Computed values

We ran r2SCANh on trigonal Sn$_3$HfS$_3$Se$_5$ [P3m1] (+2% equibiaxial strain in (0001), other strain components zero) and found that its calculated band gap E$_g$ is 1.6 eV.

When hexagonal Sn$_4$C$_2$AsSe [P-6m2] is calculated with r²SCAN, the calculated band gap E$_g$ is 0.0 eV.

We ran HSE06+D3(BJ) on trigonal ordered TaSnS$_{3.5}$Se$_{0.5}$ [P3m1] (at p = 0.5 GPa) and found that its calculated band gap E$_g$ is 0.0 eV.

We ran HSE06 on ε-In$_2$S$_3$ (uniaxially strained by +1.5% along [0001], zero transverse strain) and found that its calculated band gap E$_g$ is 1.4 eV. As measured, unstrained In2S3 (I41/amd) has a band gap of 2.12 eV (powder, optical characterisation).